* Hf3ZrO8 [C2/m, no. 12]: GAM (remark: without LO-TO splitting) highest-frequency Γ mode without LO–TO splitting 760 cm⁻¹
* TiNiGa [P-62m, no. 189], ε_biax = -0.5% in the (10-10) plane: DFT (PBEsol) (remark: without LO-TO splitting) highest-frequency Γ mode without LO–TO splitting 277 cm⁻¹
* SrRu2O6 [P-31m, no. 162], -4.5% equibiaxial strain in (0001), other strain components zero: PET-MAD-S 1.6+D3(BJ) (machine-learned potential) (remark: without LO-TO splitting) highest-frequency Γ mode without LO–TO splitting 669 cm⁻¹; vs measured: unstrained SrRu2O6 (layered hexagonal, Ru honeycomb, P-31m): highest zone-centre phonon = 632.5 cm⁻¹ (powder, 300 K, polarized Raman)
* CdZnS2 [R3m, no. 160]: r2SCAN meta-GGA (remark: without LO-TO splitting) highest-frequency Γ mode without LO–TO splitting 338 cm⁻¹
* ScCdAg2 [P4mm, no. 99]: DFT (PBEsol) (remark: without LO-TO splitting) highest-frequency Γ mode without LO–TO splitting 189 cm⁻¹
* In3Ga2As4Bi [R3m, no. 160]: PET-OMAD-S (machine-learned potential) (remark: without LO-TO splitting) highest-frequency Γ mode without LO–TO splitting 248 cm⁻¹
* Zn5S4Te [P3m1, no. 156], [1-100] axis strained uniaxially by -3%: HSE06 hybrid DFT (remark: without LO-TO splitting) highest-frequency Γ mode without LO–TO splitting 342 cm⁻¹
* La2In2Se5S [Cm, no. 8]: rVV10 (remark: without LO-TO splitting) highest-frequency Γ mode without LO–TO splitting 238 cm⁻¹
* Sr2PbS3 [P-3m1, no. 164]: r2SCAN meta-GGA (remark: without LO-TO splitting) highest-frequency Γ mode without LO–TO splitting 259 cm⁻¹
* InTiZnGa [Pmmm, no. 47]: HSE06 hybrid DFT (remark: without LO-TO splitting) highest-frequency Γ mode without LO–TO splitting 252 cm⁻¹
* barium pernitride [C2/c, no. 15]: r2SCAN meta-GGA (remark: without LO-TO splitting) highest-frequency Γ mode without LO–TO splitting 1610 cm⁻¹
* ZnSnF6 [R-3], -3% biaxial strain in the (0001) plane: DFT (PBEsol) (remark: without LO-TO splitting) highest-frequency Γ mode without LO–TO splitting 592 cm⁻¹
* epsilon1-copper germanide, ε_biax = +2% in the (010) plane: r2SCAN meta-GGA (remark: without LO-TO splitting) highest-frequency Γ mode without LO–TO splitting 222 cm⁻¹
* anti-CdI2-type dititanium oxide [P-3m1, no. 164]: SevenNet-l3i5 (machine-learned potential) (remark: without LO-TO splitting) highest-frequency Γ mode without LO–TO splitting 386 cm⁻¹
* Zr3RuZn2 [P4/mmm]: DFT (PBEsol) (remark: without LO-TO splitting) highest-frequency Γ mode without LO–TO splitting 226 cm⁻¹
* Cu2ZnSiSe2Te2 [Fmm2, no. 42], [001] axis strained uniaxially by -2%: DFT (PBEsol) (remark: without LO-TO splitting) highest-frequency Γ mode without LO–TO splitting 366 cm⁻¹
* Li2BaI4 [C2/m, no. 12]: LC-ωPBE (remark: without LO-TO splitting) highest-frequency Γ mode without LO–TO splitting 311 cm⁻¹
* Li2LaRhO4 [P2/m, no. 10]: DFT (PBEsol) (remark: without LO-TO splitting) highest-frequency Γ mode without LO–TO splitting 594 cm⁻¹
* Rb2HgF5 [P4/mmm], on the lattice of Cs2HgF5: HSE06 hybrid DFT (remark: without LO-TO splitting) highest-frequency Γ mode without LO–TO splitting 442 cm⁻¹
* cerium oxyselenide [P-3m1, no. 164], at the lattice parameters of Yb2O2Se: DFT (PBEsol) (remark: without LO-TO splitting) highest-frequency Γ mode without LO–TO splitting 407 cm⁻¹
* ZnAlAsTe [R3m, no. 160]: PET-OMat-S (machine-learned potential) (remark: without LO-TO splitting) highest-frequency Γ mode without LO–TO splitting 324 cm⁻¹
* L12 Pt3Sn: rev-vdW-DF2 (remark: without LO-TO splitting) highest-frequency Γ mode without LO–TO splitting 166 cm⁻¹
* Mg5GaSn [P4/mmm, no. 123]: HSE06 hybrid DFT (remark: without LO-TO splitting) highest-frequency Γ mode without LO–TO splitting 272 cm⁻¹
* In2IClBr4 [P1, no. 1]: HSE06+D3(BJ) (remark: without LO-TO splitting) highest-frequency Γ mode without LO–TO splitting 248 cm⁻¹